First-principles data

r²SCAN+U gives tetragonal BaVO₃ (P4mm) a site magnetic moment (max.) of 0.72 μB, a magnetic polarization J of 0.00 T and an energy of the lowest non-ferromagnetic order relative to the ferromagnetic state of -48 meV per magnetic atom.
r²SCAN+U gives orthorhombic TlCdCrF₅ (Pmmm) a site magnetic moment (max.) of 2.93 μB, a magnetic polarization J of 0.00 T and an energy of the lowest non-ferromagnetic order relative to the ferromagnetic state of -24.1 meV per magnetic atom.
DFT-r2SCAN predicts that rhombohedral CrMoF₆ (R3̄) has a site magnetic moment (max.) of 2.34 μB, a magnetic polarization J of 0.00 T and an energy of the lowest non-ferromagnetic order relative to the ferromagnetic state of -11 meV per magnetic atom.
DFT-r2SCAN predicts that NaCuOF (Pmmm) has a site magnetic moment (max.) of 0.45 μB, a magnetic polarization J of 0.00 T, a Fermi-level spin polarization magnitude of 0.0 % and an energy of the lowest non-ferromagnetic order relative to the ferromagnetic state of -24 meV per magnetic atom.
DFT-r2SCAN predicts that tetragonal Ti₂Nb₃Ni₄Ir₁₁ (P4/mmm) has a site magnetic moment (max.) of 0.42 μB, a magnetic polarization J of 0.06 T, a Fermi-level spin polarization magnitude of 15 % and an energy of the lowest non-ferromagnetic order relative to the ferromagnetic state of 0.0 meV per magnetic atom.
DFT-PBE predicts that TiVRh4Ga2 (P4/mmm) has a site magnetic moment (max.) of 1.29 μB, a magnetic polarization J of 0.20 T, a Fermi-level spin polarization magnitude of 55 % and an energy of the lowest non-ferromagnetic order relative to the ferromagnetic state of 11 meV per magnetic atom.
DFT-r2SCAN gives monoclinic Cs₂FeH₅ (Cm) a site magnetic moment (max.) of 0.07 μB, a magnetic polarization J of 0.00 T and an energy of the lowest non-ferromagnetic order relative to the ferromagnetic state of 1 meV per magnetic atom.
r²SCAN+rVV10 predicts that monoclinic Ca₃MnAgBi₃ (Cc) has a site magnetic moment (max.) of 4.24 μB, a magnetic polarization J of 0.00 T and an energy of the lowest non-ferromagnetic order relative to the ferromagnetic state of -32 meV per magnetic atom.
r²SCAN+U+rVV10 gives monoclinic MnSbF₈ (C2/c) a site magnetic moment (max.) of 3.26 μB, a magnetic polarization J of 0.00 T and an energy of the lowest non-ferromagnetic order relative to the ferromagnetic state of -10 meV per magnetic atom.
r²SCAN+U predicts that BiMnO3 (C2/c) has a site magnetic moment (max.) of 4.01 μB and a magnetic polarization J of 0.76 T. In the lab, it shows a saturation moment per atom of 0.72 μB (monoclinic perovskite). In the lab, BiMnO3 (monoclinic perovskite, C2) shows an ordered moment of 3.2 μB (for Mn, 20 K, neutron powder diffraction).
DFT-r2SCAN predicts that trigonal MgAlV₃N₅ (P3m1) has a site magnetic moment (max.) of 0.20 μB, a magnetic polarization J of 0.07 T, a Fermi-level spin polarization magnitude of 59 % and an energy of the lowest non-ferromagnetic order relative to the ferromagnetic state of 1 meV per magnetic atom.
DFT-HSE06 predicts that monoclinic MnBO₃ (C2/c) has a site magnetic moment (max.) of 3.32 μB, a magnetic polarization J of 0.00 T and an energy of the lowest non-ferromagnetic order relative to the ferromagnetic state of -12 meV per magnetic atom.
DFT-PBE gives monoclinic lithium cobalt arsenate (Pc) a site magnetic moment (max.) of 2.36 μB, a magnetic polarization J of 0.00 T and an energy of the lowest non-ferromagnetic order relative to the ferromagnetic state of -6 meV per magnetic atom.
r²SCAN+U gives cubic perovskite strontium manganite a site magnetic moment (max.) of 2.51 μB, a magnetic polarization J of 0.00 T and an energy of the lowest non-ferromagnetic order relative to the ferromagnetic state of -68 meV per magnetic atom. Experimentally, SrMnO3 (Pm-3m) has an ordered moment of 2.6 μB (cubic, for Mn, 77 K).
DFT-r2SCAN predicts that monoclinic NiFeO(PO₄) (C2/c) has a site magnetic moment (max.) of 3.85 μB, a magnetic polarization J of 0.00 T and an energy of the lowest non-ferromagnetic order relative to the ferromagnetic state of -96 meV per magnetic atom.
r²SCAN+rVV10 gives triclinic copper(II) perrhenate (P1̄) a site magnetic moment (max.) of 0.71 μB, a magnetic polarization J of 0.07 T and an energy of the lowest non-ferromagnetic order relative to the ferromagnetic state of 1 meV per magnetic atom. Measurements on CuRe2O8 (C2/m) find a saturation moment per atom of 0.09091 μB (powder, 2 K, VSM M-H curve to 9 T).
r²SCAN+U gives Mn2O3 (Pbcn) a site magnetic moment (max.) of 3.30 μB, a magnetic polarization J of 0.00 T and an energy of the lowest non-ferromagnetic order relative to the ferromagnetic state of -11.2 meV per magnetic atom. As measured, Mn2O3 (Pbca) has an ordered moment of 3.3 μB (for Mn, 2 K, neutron powder diffraction).
r²SCAN+U gives CrVO3 (Ibca) (remark: the magnetic order is undecided) a site magnetic moment (max.) of 2.46 μB, a magnetic polarization J of 0.69 T and an energy of the lowest non-ferromagnetic order relative to the ferromagnetic state of -1 meV per magnetic atom.
r²SCAN+U predicts that CoWF6 (C2) has a site magnetic moment (max.) of 2.64 μB, a magnetic polarization J of 0.11 T and an energy of the lowest non-ferromagnetic order relative to the ferromagnetic state of -23 meV per magnetic atom.
DFT-r2SCAN gives tetragonal U₂RuGa₈ (P4/mmm) a site magnetic moment (max.) of 2.21 μB, a magnetic polarization J of 0.00 T, a Fermi-level spin polarization magnitude of 0.0 % and an energy of the lowest non-ferromagnetic order relative to the ferromagnetic state of -117 meV per magnetic atom.
r²SCAN+U predicts that monoclinic cobalt tetrafluoride (P2₁/c) (remark: the magnetic order is undecided) has a site magnetic moment (max.) of 2.29 μB, a magnetic polarization J of 0.00 T and an energy of the lowest non-ferromagnetic order relative to the ferromagnetic state of 0.0 meV per magnetic atom.
DFT-r2SCAN predicts that MnVO4 (Imma) has a site magnetic moment (max.) of 3.14 μB, a magnetic polarization J of 0.00 T and an energy of the lowest non-ferromagnetic order relative to the ferromagnetic state of -62 meV per magnetic atom.
r²SCAN+U predicts that Mn7O4F6 (I-4m2) (remark: the magnetic order is undecided) has a site magnetic moment (max.) of 4.29 μB, a magnetic polarization J of 0.00 T and an energy of the lowest non-ferromagnetic order relative to the ferromagnetic state of -95 meV per magnetic atom.
r²SCAN+rVV10 predicts that triclinic NaPbNbTcO₆ (P1) has a site magnetic moment (max.) of 1.56 μB, a magnetic polarization J of 0.00 T and an energy of the lowest non-ferromagnetic order relative to the ferromagnetic state of -120 meV per magnetic atom.
DFT-r2SCAN predicts that tetragonal BaMnON (P4/nmm) has a site magnetic moment (max.) of 3.21 μB, a magnetic polarization J of 0.00 T and an energy of the lowest non-ferromagnetic order relative to the ferromagnetic state of -101.8 meV per magnetic atom.
DFT-r2SCAN gives rhombohedral LaPdO₃ (R3̄c) (remark: the magnetic order is undecided) a site magnetic moment (max.) of 0.17 μB, a magnetic polarization J of 0.05 T, a Fermi-level spin polarization magnitude of 16 % and an energy of the lowest non-ferromagnetic order relative to the ferromagnetic state of 4 meV per magnetic atom.
DFT-r2SCAN gives monoclinic Bi₄FeS₇ (C2/m) a site magnetic moment (max.) of 3.38 μB, a magnetic polarization J of 0.00 T and an energy of the lowest non-ferromagnetic order relative to the ferromagnetic state of -23 meV per magnetic atom. Experiment gives Bi4FeS7 (C2/m) an ordered moment of 4.39 μB (monoclinic C2/m, for Fe, 6 K, neutron powder diffraction).
r²SCAN+U predicts that LiLa2FeO6 (R-3) has a site magnetic moment (max.) of 2.65 μB, a magnetic polarization J of 0.00 T and an energy of the lowest non-ferromagnetic order relative to the ferromagnetic state of -9 meV per magnetic atom.
DFT-r2SCAN predicts that rhombohedral GdYbON (R3m) (remark: the magnetic order is undecided) has a site magnetic moment (max.) of 6.91 μB, a magnetic polarization J of 1.39 T, a Fermi-level spin polarization magnitude of 85 % and an energy of the lowest non-ferromagnetic order relative to the ferromagnetic state of 2 meV per magnetic atom.
DFT-r2SCAN predicts that tetragonal U₃BC₃ (P4/nmm) has a site magnetic moment (max.) of 1.18 μB, a magnetic polarization J of 0.05 T, a Fermi-level spin polarization magnitude of 19 % and an energy of the lowest non-ferromagnetic order relative to the ferromagnetic state of -21 meV per magnetic atom.
r²SCAN+rVV10 gives orthorhombic Tl₄CuO₂I₂ (Ibam) a site magnetic moment (max.) of 0.56 μB, a magnetic polarization J of 0.00 T and an energy of the lowest non-ferromagnetic order relative to the ferromagnetic state of -18 meV per magnetic atom.
DFT-r2SCAN predicts that tetragonal MgMnGe (P4/nmm) has a site magnetic moment (max.) of 3.58 μB, a magnetic polarization J of 0.00 T, a Fermi-level spin polarization magnitude of 0.0 % and an energy of the lowest non-ferromagnetic order relative to the ferromagnetic state of -150 meV per magnetic atom. In experiments on MgMnGe (P4/nmm), the ordered moment is 2.9 μB (powder, for Mn, 2 K, neutron diffraction).